Simulation summary

## monoclinic InCsTe2 [C2/c]
SCAN results
volume: 43.9 Å³ per atom
experiment: volume 42.56 Å³/atom (293 K, diffraction)

## CdCl2-type ferrous chloride
B3LYP results
volume: 33.4 Å³ per atom
experiment: volume 21.91 Å³/atom (diffraction)

## ZnAs [Pbca]
OFR2 results
volume: 19.0 Å³ per atom
experiment: volume 19.46 Å³/atom (100 K, diffraction)

## monoclinic In3AgK2Se6 [C2/c]
LAK results
volume: 31.6 Å³ per atom
experiment: volume 29.69 Å³/atom (293 K, diffraction)

## MnP-type PdGe [Pnma]
SCAN results
volume: 15.8 Å³ per atom
experiment: volume 15.75 Å³/atom (diffraction)

## rhombohedral Bi2MnTe4 (manganese bismuth telluride) [R-3m]
RPBE results
remark: it relaxed far from the starting structure
volume: 39.6 Å³ per atom
experiment: volume 31.69 Å³/atom (diffraction)

## tetragonal bismuth oxychloride
PBE results
volume: 20.8 Å³ per atom
experiment: volume 18.59 Å³/atom (diffraction)

## wurtzite magnesium telluride [P63mc]
revPBE results
volume: 35.4 Å³ per atom
experiment: volume 33.00 Å³/atom (diffraction)